With TASK, we obtain for ordered Ge0.2Si0.8 in I41/amd, No. 141 a computed smallest direct gap of 0.895 eV. Calculations on thortveitite-type indium germanate ((100) plane strained biaxially by -3.6%) with DFT-HSE06 yield a computed smallest direct gap of 4.012 eV, an energy relative to the unstrained cell of 22.32 meV/atom and a mean in-plane stress, positive in tension of -7.463 GPa. Experiment gives unstrained In2Ge2O7 (C2/m) a band gap of 4.43 eV. With DFT-PBEsol, we obtain for RbAgCdS2 in P2/c a computed smallest direct gap of 2.102 eV. With DFT (LDA), we obtain for CdSiO3 (cadmium metasilicate) in R-3, No. 148 a computed smallest direct gap of 2.541 eV. Measurements on CdSiO3 (P21/c) find a band gap of 5.1 eV (powder, 10 K, synchrotron UV-VUV luminescence excitation edge). Calculations on Hg1 Se3 Zn2 in P1, No. 1 with r2SCAN+rVV10 yield a computed smallest direct gap of 0.900 eV. With SCAN, we obtain for Ca1 H6 Os1 Sr1 in F-43m, No. 216 a computed smallest direct gap of 3.081 eV. Calculations on Be2 Cd1 Se3 in Cc, No. 9 with DFT-HSE06 yield a computed smallest direct gap of 3.364 eV. With HSE06+D3, we obtain for F (fluorine) in Fmmm, No. 69 (2 GPa) a computed smallest direct gap of 5.628 eV and a hole mass (harmonic mean over directions) of 3.148 m_e. Calculations on coesite (silica) in C2/c, No. 15 ((010) plane strained biaxially by -1.6%) with DFT-r2SCAN yield a computed smallest direct gap of 6.876 eV. In the lab, unstrained SiO2 (P42/mnm) shows an optical gap of 8.75 eV (single crystal, 290 K, optical absorption threshold). With GW (G0W0 from r2SCAN), we obtain for Mg1 O3 Zn2 in P3m1, No. 156 (+2.4% [11-20] uniaxial strain, lateral dimensions fixed) a computed smallest direct gap of 2.940 eV. As measured, Mg1 O3 Zn2 (alloy, P63mc) has a band gap of 3.99 eV (film, optical transmission). Calculations on C4H3BrN2 in P21/c, No. 14 (2 GPa) with rVV10 yield a computed smallest direct gap of 3.053 eV. Calculations on Cd1 Pb1 Se3 Zn1 in P3m1, No. 156 with B3LYP yield a computed smallest direct gap of 2.393 eV. With HSEsol, we obtain for Ag4B4TeSSe6 in P1 a computed smallest direct gap of 2.251 eV. Calculations on Rb2Pb2AsP in R3m with GW (G0W0 from PBE) yield a computed smallest direct gap of 0.725 eV. With MS2, we obtain for N1 Nb1 O2 Sr1 in Ima2, No. 46 a computed smallest direct gap of 1.551 eV. In the lab, N1 Nb1 O2 Sr1 (alloy, I4/mcm) shows a band gap of 1.9 eV (optical absorption edge). With HSE06+D3(BJ), we obtain for S6 Sn2 Zr1 in P-31c, No. 163 a computed smallest direct gap of 1.712 eV. Calculations on Al1 Bi1 O3 in R3m, No. 160 with rSCAN yield a computed smallest direct gap of 3.441 eV. Calculations on C6H8FNO2 in P41, No. 76 with HSE06+D3 yield a computed smallest direct gap of 7.015 eV. With HSE06+D3, we obtain for AgAuCl4 (silver tetrachloroaurate) in C2/m, No. 12 (+4.5% [001] uniaxial strain, lateral dimensions fixed) a computed smallest direct gap of 2.317 eV, an energy relative to the unstrained cell of 3.291 meV/atom and a uniaxial stress, positive in tension of 0.927 GPa. With DFT-HSE06, we obtain for Se4 Sn3 Te2 Zn3 in P3m1, No. 156 (remark: doubtful: the gap is so narrow that the bands may be crossed or inverted) a computed smallest direct gap of 0.603 eV. With DD-r2SCANH, we obtain for InAs7O12 in P1 a computed smallest direct gap of 4.129 eV. Calculations on W2SSeTe2 in P3m1 with r2SCAN0 yield a computed smallest direct gap of 2.251 eV. Calculations on Ag2 F5 In1 in Cmcm, No. 63 with DFT-HSE06 yield a computed smallest direct gap of 3.012 eV. With DD-RSH-CAM, we obtain for B6NP5 in Pmm2 (-3% biaxial strain in the (001) plane) a computed smallest direct gap of 1.767 eV and a median energy of the optical transitions of 7.350 eV.